First-principles data

iridium oxide (IrO<sub>2</sub>) (P4<sub>2</sub>/mnm, tetragonal), ε_[100] = +2%, uniaxial by r2SCAN meta-GGA -> average DOS within approximately ±0.2 eV of the Fermi level 0.483 states/eV per atom, polarization-averaged intraband plasma energy 3.900 eV, product of resistivity and electron mean free path, averaged over directions 11.99 10⁻¹⁶ Ω m², E<sub>strain</sub> 1.392 meV per atom, σ (uniaxial, tension positive) 2.161 GPa
vacancy-ordered double perovskite WRb<sub>2</sub>Cl<sub>6</sub> (Fm-3m, cubic) by r2SCAN+SOC (remark: doubtful: the average over energy may be far from the value at the Fermi level itself, and can even change the other way) -> average DOS within approximately ±0.2 eV of the Fermi level 1.015 states/eV per atom
AlGa<sub>2</sub>AuBa (I-4m2, tetragonal) by DFT-LDA -> average DOS within approximately ±0.2 eV of the Fermi level 0.441 states/eV per atom
InMn (P6/mmm, hexagonal), ε_[11-20] = -1%, uniaxial by DFT-LDA -> average DOS within approximately ±0.2 eV of the Fermi level 1.205 states/eV per atom, degree of spin polarisation around E<sub>F</sub> -59.10 %, maximum atom-resolved spin moment 3.181 μB
Mo<sub>5</sub>W<sub>2</sub>Al (I4/mmm, tetragonal) by DFT (PBEsol) -> average DOS within approximately ±0.2 eV of the Fermi level 0.673 states/eV per atom, Hill-averaged shear modulus G<sub>H</sub> 110.3 GPa, Hill Young's modulus E<sub>H</sub> 290.0 GPa, single-crystal elastic constant C11 415.2 GPa, single-crystal elastic constant C12 175.8 GPa, single-crystal elastic constant C13 198.7 GPa
NbBa<sub>2</sub>LiO<sub>6</sub> (Fm-3m, cubic) by DFT (PBEsol) (remark: doubtful: a missing or small moment may come from starting with too little spin, or none) -> average DOS within approximately ±0.2 eV of the Fermi level 1.218 states/eV per atom
SnAuNi (I4/mmm, tetragonal), ε_[100] = -0.75%, uniaxial by r2SCAN+rVV10 -> average DOS within approximately ±0.2 eV of the Fermi level 0.628 states/eV per atom, E<sub>strain</sub> 0.318 meV per atom, σ (uniaxial, tension positive) -0.775 GPa
TaRu3 (P63/mmc) by LDA (VWN) -> average DOS within approximately ±0.2 eV of the Fermi level 1.224 states/eV per atom
AgCoTe<sub>4</sub> (P2/m, monoclinic), 1 GPa by BEEF-vdW -> average DOS within approximately ±0.2 eV of the Fermi level 0.592 states/eV per atom
Al<sub>3</sub>Mo<sub>2</sub> (Fdd2, orthorhombic), keeping the Nb<sub>2</sub>Al<sub>3</sub> lattice by HISS+SOC -> average DOS within approximately ±0.2 eV of the Fermi level 0.429 states/eV per atom
MoTiS<sub>2</sub>Te<sub>2</sub> (P3m1, trigonal) by DFT-LDA -> average DOS within approximately ±0.2 eV of the Fermi level 0.408 states/eV per atom
PbGe<sub>2</sub> (P-3m1, trigonal) by v2-sregTM -> average DOS within approximately ±0.2 eV of the Fermi level 0.136 states/eV per atom
PtPd (I41/amd) by HSE06 hybrid DFT -> average DOS within approximately ±0.2 eV of the Fermi level 1.300 states/eV per atom, ⟨v<sub>F</sub>⟩ 3.377 10⁵ m/s
Al<sub>3</sub>CuRh<sub>2</sub>W<sub>2</sub> (P4mm, tetragonal) by DFT-LDA -> average DOS within approximately ±0.2 eV of the Fermi level 0.507 states/eV per atom
CaLaS2 (R-3m) by OFR2 -> average DOS within approximately ±0.2 eV of the Fermi level 0.395 states/eV per atom, ⟨v<sub>F</sub>⟩ 5.489 10⁵ m/s
AlPtRh<sub>2</sub> (P4/mmm, tetragonal) by N12 -> average DOS within approximately ±0.2 eV of the Fermi level 0.782 states/eV per atom, ⟨v<sub>F</sub>⟩ 4.347 10⁵ m/s
AlTi<sub>2</sub>C (R3m, rhombohedral) by r2SCAN+SOC -> average DOS within approximately ±0.2 eV of the Fermi level 0.333 states/eV per atom, ⟨v<sub>F</sub>⟩ 4.363 10⁵ m/s
gamma′-tetracobalt nitride, (111) in-plane biaxial strain of -1.5% by r2SCAN meta-GGA -> average DOS within approximately ±0.2 eV of the Fermi level 0.830 states/eV per atom, degree of spin polarisation around E<sub>F</sub> -75.56 %, maximum atom-resolved spin moment 2.101 μB, E<sub>strain</sub> 2.440 meV per atom, mean in-plane stress σ<sub>∥</sub> (positive = tensile) -4.222 GPa [expt.: Co4N (Pm-3m): ordered moment 1.48 μB (film, for Co, 300 K, XMCD)]
Ti3Ta (Cmcm), on the lattice of Ti3V by r2SCAN meta-GGA -> average DOS within approximately ±0.2 eV of the Fermi level 1.056 states/eV per atom
InOs<sub>2</sub>Ta (Fm-3m, cubic) by r2SCAN meta-GGA -> average DOS within approximately ±0.2 eV of the Fermi level 0.033 states/eV per atom
CuAgPS<sub>4</sub> (I-4, tetragonal), (001) in-plane biaxial strain of -1.5% by HSE06 hybrid DFT -> average DOS within approximately ±0.2 eV of the Fermi level 0.547 states/eV per atom, E<sub>strain</sub> 1.217 meV per atom, mean in-plane stress σ<sub>∥</sub> (positive = tensile) -0.572 GPa
AlMn<sub>2</sub>Ge (I4mm, tetragonal) by HSE06 hybrid DFT (remark: doubtful: the average over energy may be far from the value at the Fermi level itself, and can even change the other way) -> average DOS within approximately ±0.2 eV of the Fermi level 0.242 states/eV per atom
AlB2-type titanium diboride, (10-10) in-plane biaxial strain of -1.2% by DFT (PBEsol) -> average DOS within approximately ±0.2 eV of the Fermi level 0.123 states/eV per atom, E<sub>strain</sub> 5.134 meV per atom, mean in-plane stress σ<sub>∥</sub> (positive = tensile) -8.399 GPa
Sn<sub>2</sub>Mn<sub>2</sub>Ba (I4/mmm, tetragonal) by DFT-LDA -> average DOS within approximately ±0.2 eV of the Fermi level 0.457 states/eV per atom, maximum atom-resolved spin moment 3.268 μB